Calculated properties

Formula, Space group, Theory, Volume [Å³ per atom], measured
monoclinic Fe7Pd3, "C2/m, No. 12", r2SCAN meta-GGA, 13.0, -
rhombohedral Nb3Sn2C2, "R-3m, No. 166", DFT (PBEsol), 15.3, -
triclinic Co4(HPO2Cl)(H2PO2)3Cl4·4H2O, "P1, No. 1", r²SCAN+U+rVV10, 12.2, -
LiSr2Zn2GaN4, C2/m, r2SCAN meta-GGA, 13.2, -
monoclinic Hf24Ti7OsO64, "Cm, No. 8", r2SCAN meta-GGA, 11.0, -
Na2MgAlGe2, P-4m2, r2SCAN meta-GGA, 22.2, -
trigonal RbTl3V2O7, "P3m1, No. 156", r2SCAN meta-GGA, 18.5, -
In2Se3, P31m, r²SCAN+rVV10, 27.7, In2Se3 (R-3m): volume 27.85 Å³/atom (diffraction)
monoclinic Ni3Pd2Si5, "P2_1/c, No. 14", r2SCAN meta-GGA, 13.1, -
In(SeO4)(OH), P21/c, HSE06+D3, 13.1, -
monoclinic BaAlSiO4F, "P2_1/c, No. 14", r2SCAN meta-GGA, 15.0, -
K2Sc6Se3S6, P-31m, r2SCAN meta-GGA, 23.4, -
rhombohedral As2Te2Se, "R-3m, No. 166", rev-vdW-DF2, 26.7, -
ScZr5ZnSb, Pmm2, r²SCAN+rVV10, 21.3, -
tetragonal Cd2GeS4, "I-4, No. 82", HSE06+D3, 22.7, -
triclinic SrHf7O15, "P-1, No. 2", r2SCAN meta-GGA, 12.0, -